Simulation summary

r²SCAN+DMFT at 600 K with J = 0.38 eV and a fixed double counting gives orthorhombic CrMnB2 (Amm2, #38) (j: 0.38, double counting: fixed, bands: r2scan, kelvin: 600) a percentage of magnetic-ion-derived states at the poorer edge of the DMFT gap E_g, reported as 0 if E_g is zero or set by a wide band of 0.00 %.
HSE06 predicts that hexagonal YInO3 (P6_3cm, #185) has a formation enthalpy of -2.7 eV per atom.
r²SCAN+U predicts that orthorhombic K2VO3 (Cmcm, #63) has a formation enthalpy of -2.3 eV per atom.
r²SCAN predicts that orthorhombic TiAsTe (Immm, #71) has a shear modulus G of 69 GPa and a Young's modulus of 164 GPa.
HSE06 predicts that tetragonal Li2PbGeS4 (I-42m, #121) has a computed E_g of 3.0 eV. In the lab, it shows a band gap of 2.41 eV (tetragonal).
r²SCAN predicts that hexagonal Cr4AlGeC2 (P-6m2, #187) has a maximum on-site magnetic moment of 1.46 Bohr magnetons, a volume magnetization μ_0M of 0.00 T, an absolute DOS spin polarization at E_F of 0.00 % and a magnetic energy difference ΔE = E_other − E_FM (lowest-energy other order) of -53 meV per magnetic atom.
r²SCAN predicts that orthorhombic Ta3SiC (Pnma, #62) has a formation enthalpy of -0.6 eV per atom.
r²SCAN+rVV10 gives CaTiSiO5 (C2/c) a V/N of 11 Å³/atom. Experiment gives it a volume of 11.43 Å³/atom (diffraction).
r²SCAN+U gives Mg8V5O16 (P1) (remark: the magnetic order is undecided) a maximum on-site magnetic moment of 1.50 Bohr magnetons, a volume magnetization μ_0M of 0.00 T and a magnetic energy difference ΔE = E_other − E_FM (lowest-energy other order) of -27 meV per magnetic atom.
r²SCAN gives hexagonal MnNiGe (P6_3/mmc, #194) a crystal density of 7.89 g/cm3, an E_compound − E_competing phases of 39 meV/atom, an atomization energy per atom of 4.21 eV per atom and a DOS(E_F) of 0.31 per eV per atom.
r²SCAN+rVV10 gives the (010) facet of monoclinic Zn3SeS2 (Cc, #9) a surface energy per unit area of 0.6 J/m².
a learned potential (on structures that it relaxed and DFT didn't) gives cubic Li6MgI8 (Fm-3m, #225) (ion: Li, by: vacancy, directions: 1) a MLIP migration energy for vacancy-mediated Li diffusion along the most favorable pathway of 0.16 eV.
r²SCAN gives Ti3SbN (Cmcm) a crystal density of 6.25 g/cm3, an E_compound − E_competing phases of 13 meV/atom, an atomization energy per atom of 5.39 eV per atom and a DOS(E_F) of 0.76 per eV per atom.
r²SCAN predicts that Mn5Co2 (R-3m) has a maximum on-site magnetic moment of 3.48 Bohr magnetons, a volume magnetization μ_0M of 0.00 T and an absolute DOS spin polarization at E_F of 0.00 %.
r²SCAN predicts that cubic CaMn3Ti4O12 (Im-3, #204) has a crystal density of 4.64 g/cm3, an E_compound − E_competing phases of 41 meV/atom and an atomization energy per atom of 6.17 eV per atom.
r²SCAN gives monoclinic CuAlMo2O8 (C2/c, #15) a crystal density of 5.52 g/cm3, an E_compound − E_competing phases of 11 meV/atom and an atomization energy per atom of 5.59 eV per atom.
the RPA on formation and cohesion (on r²SCAN's orbitals) gives NaCl-type LaN a ΔE_f^RPA of -1.367 eV per atom. In experiments on it, the formation enthalpy is -72 kcal/mol, or -1.56 eV/atom (NaCl type).
r²SCAN+U gives monoclinic Mn(SeO3)2 (P2_1/c, #14) a bulk modulus B of 41 GPa.
r²SCAN predicts that the (11-24) facet of hexagonal ZrPdPb (P6_3/mmc, #194) (remark: perhaps lowered by a distortion) has a surface energy per unit area of 1.1 J/m².
r²SCAN predicts that the (110) surface of Th4NiGe8 (Pmm2) (no spin) has a surface energy per unit area of 1.1 J/m².
r²SCAN+rVV10 gives monoclinic NaAsTe2 (C2/c, #15) a shear modulus G of 11 GPa and a Young's modulus of 27 GPa.
r²SCAN+U predicts that rhombohedral MgCrF6 (R-3, #148) has a shear modulus G of 36 GPa and a Young's modulus of 76 GPa.
r²SCAN+U predicts that RbNiCoF6 (Imma) has a stabilization energy of the best altermagnetic state over the best non-altermagnetic state of -10.2 meV per magnetic atom.
r²SCAN predicts that the (311) facet of double perovskite Ba2ScSbO6 has a surface energy per unit area of 1.4 J/m².
r²SCAN predicts that cubic Y12Co6Ge (Im-3, #204) has a maximum on-site magnetic moment of 0.95 Bohr magnetons, a volume magnetization μ_0M of 0.01 T, an absolute DOS spin polarization at E_F of 5 % and a magnetic energy difference ΔE = E_other − E_FM (lowest-energy other order) of 11 meV per magnetic atom.
r²SCAN gives cubic Li2CuAl (F-43m, #216) a V/N of 14 Å³/atom.
HSE06 gives perovskite LuCrO3 an elastic modulus E at the HSE06 level of 284 GPa, a shear modulus G of 110.8 GPa, an elastic bulk modulus of 215 GPa and a minimum shear modulus of 93.2 GPa.
r²SCAN predicts that rhombohedral Li4SrP2 (R-3m, #166) has a V/N of 18 Å³/atom.
r²SCAN+rVV10 gives anti-Ruddlesden–Popper Ca4As2O (I4/mmm, #139) a shear modulus G of 47 GPa and a Young's modulus of 113 GPa.
derived from VASP (r²SCAN) and from the RPA on the volume (on r²SCAN's orbitals) gives MgAgSb (F-43m) a RPA-induced shrinkage of 1.6 %.
r²SCAN gives orthorhombic RbCuO2 (Cmcm, #63) a shear modulus G of 16 GPa and a Young's modulus of 42 GPa.
HSE06 predicts that monoclinic Ba2P2Se6 (P2_1/c, #14) has a computed E_g (direct) of 3.22 eV.